DFT results

We ran DFT-r2SCAN on Al2Cs2Se3S [Pm, monoclinic] and found that its density is 3.247 g/cm³, its mean distance to the nearest neighbour is 2.647 Å, its lattice constant a is 7.511 Å, its lattice constant b is 6.035 Å, its lattice constant c is 7.577 Å and its β of the conventional cell is 118.8 °.
When In2Ga2BN5 [R3m] is calculated with DFT-r2SCAN, the density is 6.255 g/cm³, the mean distance to the nearest neighbour is 1.860 Å, the lattice constant a is 3.221 Å, the lattice constant c is 39.88 Å and the mean distance from the B site to its 4 nearest neighbours is 1.817 Å.
We ran DFT-r2SCAN on Sn2Ge3Si3 [Cm, monoclinic] and found that its density is 4.580 g/cm³, its mean distance to the nearest neighbour is 2.446 Å, its lattice constant a is 13.63 Å, its lattice constant b is 4.099 Å, its lattice constant c is 7.110 Å and its β of the conventional cell is 99.94 °.
We ran DFT-PBEsol on Sn5Zn [Cmmm, orthorhombic] and found that its density is 7.403 g/cm³, its mean distance to the nearest neighbour is 3.042 Å, its lattice constant a is 5.233 Å, its lattice constant b is 14.46 Å, its lattice constant c is 3.905 Å and its mean distance from the Zn site to its 12 nearest neighbours is 3.265 Å.
We ran DFT-r2SCAN on ZrNa2Rb2S3Se [P1, triclinic] and found that its density is 2.500 g/cm³, its mean distance to the nearest neighbour is 2.702 Å, its lattice constant a is 6.810 Å, its lattice constant b is 6.892 Å, its lattice constant c is 7.513 Å and its mean distance from the Rb site to its first shell of neighbours is 3.708 Å.
We ran DFT-PBEsol on La5In [P4/mmm] and found that its density is 6.897 g/cm³, its mean distance to the nearest neighbour is 3.498 Å, its lattice constant a is 3.667 Å, its lattice constant c is 14.49 Å and its mean distance from the La site to its 12 nearest neighbours is 3.610 Å.
When Ta2V [P-3m1, trigonal] is calculated with DFT-r2SCAN, the density is 13.77 g/cm³, the mean distance to the nearest neighbour is 2.746 Å, the lattice constant a is 4.509 Å, the lattice constant c is 2.827 Å and the mean distance from the Ta site to its 8 nearest neighbours is 2.793 Å.
When ZnMgO2 [Cm, monoclinic] is calculated with DFT-r2SCAN, the density is 4.278 g/cm³, the mean distance to the nearest neighbour is 1.966 Å, the lattice constant a is 10.70 Å, the lattice constant b is 3.234 Å, the lattice constant c is 5.551 Å and the β of the conventional cell is 100.4 °.
When Zr2N2S [P-3m1] is calculated with DFT-r2SCAN, the density is 5.515 g/cm³, the mean distance to the nearest neighbour is 2.275 Å, the lattice constant a is 3.619 Å, the lattice constant c is 6.438 Å and the mean distance from the Zr site to its 4 nearest neighbours is 2.148 Å. Experimentally, it has a = 3.605, c = 6.412 Å (diffraction).
When Ta2WRh [Fm-3m] is calculated with DFT-r2SCAN, the density is 16.50 g/cm³, the mean distance to the nearest neighbour is 2.768 Å, the lattice constant a is 6.392 Å and the mean distance from the Rh site to its 8 nearest neighbours is 2.768 Å.
When AlGa5Sb6 [Pmm2, orthorhombic] is calculated with DFT-r2SCAN, the density is 5.289 g/cm³, the mean distance to the nearest neighbour is 2.656 Å, the lattice constant a is 4.347 Å, the lattice constant b is 13.04 Å, the lattice constant c is 6.126 Å and the mean distance from the Sb site to its 4 nearest neighbours is 2.659 Å.
When Ba2AsCl [R-3m, rhombohedral] is calculated with DFT-PBEsol, the density is 4.556 g/cm³, the mean distance to the nearest neighbour is 3.238 Å, the lattice constant a is 4.673 Å, the lattice constant c is 22.26 Å and the mean distance from the As site to its 6 nearest neighbours is 3.200 Å.
When Co6GaTi2Sc3 [Immm, orthorhombic] is calculated with DFT-r2SCAN (remark: doubtful), the density is 6.487 g/cm³, the mean distance to the nearest neighbour is 2.594 Å, the lattice constant a is 4.293 Å, the lattice constant b is 6.062 Å, the lattice constant c is 12.87 Å and the mean distance from Ti to its 8 nearest neighbours is 2.602 Å.
When Al2ScGaN4 [R3m] is calculated with DFT-PBEsol, the density is 5.007 g/cm³, the mean distance to the nearest neighbour is 2.084 Å, the lattice constant a is 2.982 Å, the lattice constant c is 29.03 Å and the mean distance from the Al site to its 6 nearest neighbours is 2.069 Å.
We ran DFT-r2SCAN on Ag2Zn3Sr [P6/mmm, hexagonal] and found that its density is 7.063 g/cm³, its mean distance to the nearest neighbour is 2.815 Å, its lattice constant a is 5.510 Å, its lattice constant c is 4.466 Å and its mean distance from the Zn site to its 8 nearest neighbours is 2.748 Å.
When Zn2Hg5S7 [I-4m2, tetragonal] is calculated with DFT-r2SCAN, the density is 6.710 g/cm³, the mean distance to the nearest neighbour is 2.474 Å, the lattice constant a is 4.048 Å, the lattice constant c is 41.01 Å and the mean distance from the S site to its 4 nearest neighbours is 2.502 Å.